DFT results

## RbZnH2(111) (space group #127)
r2SCAN+rVV10 results
E_surf: 0.00 J m⁻²

## LiIr (space group #187)
r2SCAN+rVV10 results
cell volume per atom: 13.1 Å³/atom
experiment: volume = 13.36 Å³/atom (diffraction)

## Li3Zn2SbO6 (space group C2/m)
a hybrid's calculation of manganese's light (HSE06 ΔSCF on r2SCAN+U's structure, scaled to measurement) results
Mn²⁺ photoluminescence (PL) energy: 1.42 eV

## ThCoGa (space group P4/nmm)
DFT-r2SCAN results
formation energy per atom: -0.43 eV/atom

## Mg2ZnO3 (space group #11)
r2SCAN+rVV10 results
net magnetization: 0.00 μB/atom

## CoNi2OsRhIr2Pt3 (space group #99)
DFT-r2SCAN results
theoretical band gap: 0.00 eV

## TaS2Cl2 (space group #2)
DFT-HSE06 results
theoretical band gap: 2.50 eV

## YAlSi2(0001) (space group #164)
DFT-r2SCAN results
E_vac − EF: 4.25 eV

## tin tetrachloride (SnCl4) (space group #14)
r2SCAN+rVV10 results
compression modulus: 8 GPa

## Ag2SnTe2S (space group #36)
DFT-HSE06 results
theoretical band gap: 0.58 eV

## zinc-blende magnesium telluride
HSE06+D3 results
cell volume per atom: 32.1 Å³/atom
experiment: MgTe (P63mc): volume = 33.00 Å³/atom (diffraction)

## Li31MnO8SeCl15 (space group #99)
PBE0 results
cell volume per atom: 13.5 Å³/atom

## Sr7MgBi4I4 (space group #7)
r2SCAN+rVV10 results
compression modulus: 25 GPa

## Ti10Cd2PbB16 (space group P3m1)
DFT-r2SCAN results
density: 5.87 g/cm3
formation energy ΔEcp relative to the most competing phases: 30 meV per atom
atomization energy per atom: 6.11 eV/atom
density of states at the Fermi level: 0.23 per eV per atom

## AgAu2TaTe4 (space group #112)
r2SCAN+rVV10 results
compression modulus: 29 GPa

## LiCd2AlSiP4(021) (space group #5)
DFT-r2SCAN results
E_surf: 0.75 J m⁻²

## Li15CuNi4(PO4)8 (space group #1)
r2SCAN+U results
formation energy per atom: -2.38 eV/atom

## KMo14Se4 (space group P4/mmm)
DFT-r2SCAN results
formation energy per atom: -0.16 eV/atom

## Bi31TcAs16TeS31 (space group #6)
r2SCAN+rVV10 results
density: 7.17 g/cm3
formation energy ΔEcp relative to the most competing phases: 48 meV per atom
atomization energy per atom: 3.18 eV/atom
density of states at the Fermi level: 0.00 per eV per atom

## Ra4TiO6 (space group #63)
DFT-HSE06 results
theoretical band gap: 3.53 eV

## chalcopyrite ZnSnP2 (space group I-42d), (110) surface
r2SCAN+rVV10 results
E_surf: 0.96 J m⁻²

## gallium selenide (GaSe) (space group #12), start: r²SCAN
G0W0 from r2SCAN results
min. Eg^dir (G0W0, r2SCAN start): 2.53 eV
minimum direct gap minus fundamental gap from G0W0 on top of r2SCAN: 0.00 eV
experiment: GaSe (ε, P-6m2): smallest direct gap = 2.03 eV (single crystal, optical absorption)

## ScGe2 (space group Cmcm), (131) surface
DFT-r2SCAN results
E_surf: 1.14 J m⁻²

## rock-salt holmium monoselenide (space group #225)
DFT-r2SCAN results
cell volume per atom: 23.1 Å³/atom
experiment: volume = 22.91 Å³/atom (diffraction)

## Na2MgGeO4 (space group #7)
DFT-r2SCAN results
EST(h⁺): 0.79 eV
single-particle level of the hole polaron measured from the VBM: 2.00 eV

## Ca2BiBr (space group #141)
DFT-HSE06 results
theoretical lowest direct bandgap: 1.65 eV

## Sr7GdMn8Se8O48 (space group #1)
r2SCAN+U results
compression modulus: 104 GPa

## TeClF5 (space group P1)
r2SCAN+rVV10 results
EST(h⁺): 0.80 eV
single-particle level of the hole polaron measured from the VBM: 1.78 eV

## Ra2PdO3 (space group #71)
r2SCAN+rVV10 results
formation energy per atom: -2.10 eV/atom

## CaHgSn2N2 (space group #164)
r2SCAN+rVV10 results
formation energy per atom: -0.37 eV/atom

## BBO (BaB2O4) (space group #15)
DFT-HSE06 results
theoretical band gap: 6.53 eV
experiment: BaB2O4 (β, R3c): band gap = 6.2 eV

## Ru3O3F8 (space group #15)
DFT-r2SCAN results
largest local moment: 1.26 Bohr magnetons
spontaneous magnetization: 0.00 T